Simulation summary

Compound & Symmetry & System & Theory & Remark & Result & expt. \\
\hline
SiO$_2$ & I-4 & - & rigid-ion Morse (force field) & doubtful & volume 16.0 Å³/atom & SiO2 (P3221): volume = 12.55 Å³/atom (diffraction) \\
CdZn$_3$S$_4$ (cadmium zinc sulfide) & P3m1 & under uniaxial strain of +2.4% in the [1-100] direction, other dimensions fixed & DFT-r2SCAN & - & harmonic mean of the directional hole effective masses 0.538 m0; E(ε) − E(0) 4.068 meV per atom; longitudinal stress in uniaxial tension (+) or compression (−) 2.555 GPa & - \\
WSTe & Pm & (001)-plane biaxial strain: -1% & rev-vdW-DF2 & - & maximum first-shell bond length around tellurium 2.733 Å; perpendicular strain ε$_⊥$ along the (001) normal 0.503 % & - \\
GeSe & - & two-dimensional (2D) nanosheet, ε = +4.8% along the shortest lattice translation, zero transverse strain & DFT (LDA) & - & E(ε) − E(0) 15.78 meV per atom; uniaxial stress as force per unit width (positive for tension) 2.457 N/m & - \\
GeSiN2O & Cm & -1.5% biaxial strain in the (001) plane & MACE-MPA-0 (machine-learned potential) & - & E(ε) − E(0) 5.294 meV per atom; direction-averaged in-plane stress σ$_{ip}$ (positive for tension) -4.303 GPa & - \\
wurtzite AlSb & P63mc & +2.25% shear strain between [11-20] and [0001] & GW (G0W0@PBE) & - & computed band gap E$_g$ 1.63 eV & unstrained AlSb (F-43m): band gap = 1.62 eV (300 K) \\
rutile HfO$_2$ & P4$_2$/mnm & +3% uniaxial deformation along [110] & DFT-PBEsol & - & computed E$_g$^dir 3.772 eV & unstrained HfO2 (phase not stated): smallest direct gap = 5.9 eV \\
WMoO$_6$ (tungsten molybdenum oxide) & - & two-dimensional (2D) nanosheet & PET-MAD-S 1.6 (machine-learned potential) & - & lowest zone-center optical phonon frequency (negative if imaginary) 59.11 1/cm & - \\
HgZnTe$_2$ (mercury zinc telluride) & P3m1 & - & DFT-PBE & - & lowest zone-center optical phonon frequency (negative if imaginary) 25.82 1/cm & - \\
GaBSb2 & R3m & - & DFT-PBEsol & - & volume 23.0 Å³/atom & - \\
Zn2GeSiN4 & Pc & - & PET-MAD-S 1.6 (machine-learned potential) & - & volume 10.8 Å³/atom & - \\
HfZrO4 & P-4m2 & at 3 GPa & DFT (LDA) & - & volume 10.5 Å³/atom & - \\
YSc4Al2N7 & I4mm & - & DFT-r2SCAN & - & volume 11.3 Å³/atom & - \\
TaSe2 & R-3m & - & rev-vdW-DF2 & doubtful: it includes the strain energy of another functional's geometry & formation energy -0.79 eV/atom & - \\
intermetallic NbNiAl$_2$ & Fm-3m & under an applied pressure of 4.5 GPa & DFT-PBEsol & - & volume 13.8 Å³/atom & - \\
Mg2HgZnO4 & P4mm & - & MACE-MPA-0 (machine-learned potential) & - & volume 11.8 Å³/atom & - \\
BaK$_2$S$_2$ (barium potassium sulfide) & P-3m1 & under uniaxial strain of +1% in the [11-20] direction, other dimensions fixed & B3PW91 & - & computed band gap E$_g$ 4.20 eV & - \\
MnFeNiO$_4$ (manganese iron nickel oxide) & Imma & under an applied pressure of 7.5 GPa & CHGNet 0.3.0 (machine-learned potential) & - & volume 10.4 Å³/atom & - \\
ZnSiP$_2$ & P3m1 & - & rVV10 & - & density of electronic states g(E) within roughly 0.2 eV on either side of the Fermi level 0.215 states/eV per atom; avg. Fermi velocity v$_F$ 3.359 10⁵ m/s & - \\
Li$_2$NbSe$_2$ (lithium niobium selenide) & P-4m2 & (001)-plane biaxial strain: +1.6% & DFT-r2SCAN & - & volume 20.8 Å³/atom & - \\
cubic AlN & F-43m & +2% biaxial strain parallel to (111), zero out-of-plane strain & PW91 & - & lowest zone-center optical phonon frequency (negative if imaginary) 595.7 1/cm; mean high-frequency relative permittivity 4.673; orientationally averaged refractive index in the long-wavelength limit 2.162; birefringence Δn (n$_e$ − n$_o$) -0.017 & unstrained AlN (P63mc): refractive index = 2.15 (at 413.3 nm); unstrained AlN (zinc blende, F-43m): electronic permittivity = 4.2 \\
Pb$_4$SnTe$_5$ (lead tin telluride) & C2/m & - & DFT-PBEsol & doubtful & CBM effective mass 0.12 m0 & - \\
Ag6PAs & P4/mmm & - & DFT-PBEsol & - & volumetric mass density 9.441 g/cm^3; mean NN distance 2.838 Å; length of lattice vector a 4.048 Å; lattice constant c 8.085 Å; mean distance between the silver site and the 12 closest atoms 2.861 Å & - \\
NiHgF$_3$ (nickel mercury fluoride) & Pm-3m & magnetic moments reversed on every other (001) plane & DFT-PBEsol & - & maximum local spin moment 1.606 μB; total energy relative to the FM-initialised calculation -86.81 meV per Ni atom & - \\